Computed values

[PBEsol+D3(BJ)] LaZn4In (Cmmm, #65) (remark: doubtful: it includes the strain energy of another functional's geometry): enthalpy of formation = -0.30 eV/atom
[PET-OMAD-S (machine-learned potential)] AgPd3Al3 (Imm2, #44): enthalpy of formation = -0.63 eV/atom
[mBEEF] HfZrTaNbGe2 (C2/c): mean atomic volume = 18.0 Å³/atom
[PET-OMAD-S (machine-learned potential)] SrCaSbI (R3m, #160): enthalpy of formation = -1.37 eV/atom
[DFT (r2SCAN)] Sr2BiSbO6 (C2/m, #12): conduction-band effective mass = 0.43 mₑ
[MACE-MPA-0 (machine-learned potential)] α-AuTi3 (Pm-3m, #221) (remark: without LO-TO splitting): top zone-centre optical mode = 161 1/cm
[HSEsol] corundum-type vanadium sesquioxide, (10-10)-plane biaxial strain: -3.6% (remark: doubtful): calculated E_g = 0.96 eV [expt.: unstrained V2O3 (C2/c): band gap = 0.6 eV (at an unstated temperature)]
[DFT (r2SCAN)] chalcopyrite copper indium sulfide (I-42d, #122): a-axis lattice constant = 5.521 Å, length of lattice vector c = 11.13 Å, ρ = 4.746 g cm⁻³, average nearest-neighbour interatomic distance = 2.356 Å, minimum pair distance r_min around Cu sites = 2.311 Å [expt.: a = 5.517, c = 11.05 Å (tetragonal), density = 4.75 g/cm³ (chalcopyrite)]
[HSE06+BSE] Ba2Lu2O5 (P4/mmm, #123), external pressure of 4 GPa: refractive index at λ = 589 nm from the Bethe–Salpeter equation = 2.069
[SCAN+rVV10] CdCo3Al2 (P4/mmm, #123) (remark: doubtful: it includes the strain energy of another functional's geometry): enthalpy of formation = -0.28 eV/atom
[hybrid DFT (HSE06)] HfZrMoCu (P4mm, #99): lowest q = 0 optical phonon frequency ν_opt (minus sign if imaginary) = 72.33 1/cm
[DFT-PBEsol] RuCuZn (P4/nmm, #129): enthalpy of formation = -0.05 eV/atom
[r2SCAN+D3(BJ)] TiPtS2Se2 (P3m1, #156): lowest q = 0 optical phonon frequency ν_opt (minus sign if imaginary) = 30.39 1/cm
[PBEsol+DMFT] KRhSe2 (R-3m, #166): calculated E_g = 1.17 eV
[hybrid DFT (HSE06)] RuRhZnSn (F-43m) (remark: doubtful: differences from other cells or methods may come from unequal k-meshes, smearings or other settings; without LO-TO splitting): top zone-centre optical mode = 211 1/cm
[DFT (r2SCAN)] CaF2-type cobalt disilicide, (111)-plane biaxial strain: -1%: a-axis lattice constant = 5.294 Å, ρ = 5.155 g cm⁻³, average nearest-neighbour interatomic distance = 2.289 Å, shortest Co–X distance (X in the first shell) = 2.289 Å, first-shell Co bond distance (max.) = 2.303 Å, lattice strain perpendicular to the (111) planes = 0.798 % [expt.: unstrained CoSi2 (cubic, Fm-3m): density = 4.9 g/cm³ (298 K); unstrained CoSi2 (fluorite, Fm-3m): a = 5.36 Å (298 K)]